Simulation summary

Task: estimate the RPBE on rescaled rev-vdW-DF2 geometries result for the Ti_Sc defect 2.6 Å beneath the Al/Sc-terminated (111) surface of Al3Sc (remark: the same calculation in rev-vdW-DF2 missed its lab check on pure metals).
Answer: substitution energy E_sub (Ti on the Sc site, elemental solid reference states) 0.20 eV and segregation energy relative to the equivalent site 4.9 Å below the surface (negative if this site is favored) -0.05 eV

Task: estimate the r2SCAN+rVV10 result for a shorted capacitor of tetragonal (P4mm) KNbO3 (001) between Pd(001) electrodes (16 cation planes thick, ending in NbO2 below and KO above, fcc Pd strained to fit the film, abrupt single-domain model, polarized toward the top interface, planes counted from the interface that the polarization points away from) (remark: not checked against measurements).
Answer: DOS at the Fermi level in cation layer 13 0.0018 per eV per cation, DOS at the Fermi level in cation layer 14 0.00012 per eV per cation, DOS at the Fermi level in cation layer 15 0.028 per eV per cation and DOS at the Fermi level in cation layer 16 0.019 per eV per cation

Task: estimate the DFT (LDA) result for wurtzite-structure GaN containing 33.3 at.% magnesium and 16.7 at.% niobium relative to total cations (fully relaxed, single Ga24Mg16Nb8N48 SQS) (remark: not checked against measurements).
Answer: vL along c at constant D 6.66 km/s

Q: What does r2SCAN+rVV10 give for polar orthorhombic (Pca21) ZrO2 with Gd on 6.25% of the cation sites and Nb on 6.25% of the cation sites (stress-free, one Zr28Gd2Nb2O64 SQS, monodomain, 1 = long axis, 3 = polarization direction with fluorite as the nonpolar reference) (remark: not checked against measurements)?
A: The C11 is 354 GPa, the C22 is 375 GPa, the C33 is 360 GPa, the C23 is 122 GPa, the C13 is 105 GPa and the C12 is 138 GPa.

Q: What does harmonic transition-state theory on r2SCAN+rVV10//rev-vdW-DF2 give for the reaction Co(Cp)* → Co* + (Cp)* on Si-terminated CoSi2(111) (remark: the same calculation in rev-vdW-DF2 missed its lab check on barriers)?
A: The log10 kf(200 °C) in s⁻¹ is -2.3, the log10 kf(300 °C) in s⁻¹ is 0.4, the log10 kf(400 °C) in s⁻¹ is 2.2 and the log10(k_rev/s⁻¹) at 300 °C, per site at unit coverages is 8.5.

Q: What does DD-PBE0 on HSE06 geometries give for the (V_O–H_i) defect complex in hafnon (HfSiO4) (charge 0, spin 1/2, about Cs symmetry, nucleus: Hf with 7 O at 2.10 to 2.31 Å and 1 H at 2.33 Å, 3.66 Å from the atom with the most spin) (remark: this charge is never the stable one)?
A: The atomic spin population (Voronoi partitioning) is 0.188 electrons.

Task: estimate the rev-vdW-DF2 result for the reaction Al(CH3CH(CH2)CH3)(EtCp)* → Al(CH3CH(CH2)CH3)* + (EtCp)* on Al/Co-terminated CoAl(110) (remark: this method puts whole depositions too far uphill; the program warned about an electronic state).
Answer: ΔE_rxn (species adsorbed separately) 0.06 eV

Task: estimate the r2SCAN+rVV10 result for HfCl4 on the bare NiO(100) surface (0.73 intact molecules per nm²) (remark: no Hubbard U).
Answer: deformation energy of the surface 0.79 eV, deformation energy of the adsorbate 2.59 eV, interaction term of the adsorption energy, with adsorbate and surface in their deformed geometries -6.34 eV, E_ads,nl (nonlocal dispersion part of the adsorption energy) -0.70 eV, change in zero-point vibrational energy on adsorption 0.03 eV and highest harmonic wavenumber of the adsorbate 332 1/cm

Q: What does PBEsol (partly with r2SCAN force constants) + T-matrix and Boltzmann transport give for C on O's site in alpha-Al2O3 [R-3c] (charge +4, C relaxed off the site, like an interstitial beside a vacancy, no free-carrier scattering, 1e20 defects/cm³, averaged over directions) (remark: the same calculation in r2SCAN missed its lab check on dopants that give free carriers)?
A: The κ_lat at 300 K with the defects modeled as pure mass disorder is 36.3 W m⁻¹ K⁻¹.

Task: estimate the DFT-HSE06 result for Pca2₁ ZrO2 with Si on 6.25% of cation sites, the dopants filling neighbouring cation planes one after another along b (relaxed lattice, Zr30Si2O64 simulation cell) (remark: not checked against measurements).
Answer: mean optical dielectric constant 4.59

Task: estimate the r2SCAN+rVV10 result for the reaction O-H* + Hf(NMe2)4 → O-Hf(NMe2)3* + HNMe2 (Hf(NMe2)4 = tetrakis(dimethylamido)hafnium) at a full inhibitor layer of (dimethylamino)trimethylsilane (bound by SiMe3(NMe2) + H* → SiC3H9* + C2H7N; 3.9 per nm²), less one molecule per cell, on a-Ta2O5 (4.7 OH/nm²) (lateral cell area: 1.27 nm²) (remark: an unconfirmed saddle; one patch of a glass that a learned potential made; the slab has a lower form).
Answer: net Bader charge of the reacting O atom at the TS -1.19 e, net Bader charge of the reacting H atom at the TS 0.46 e, net Bader charge of the reacting Hf atom at the TS 2.39 e and net Bader charge of the reacting N atom at the TS -1.19 e

Task: estimate the RPBE result for PtLi [P-6m2].
Answer: a 2.780 Å and unit cell dimension c 4.275 Å
Measurements on it find a = 2.728, c = 4.226 Å (diffraction).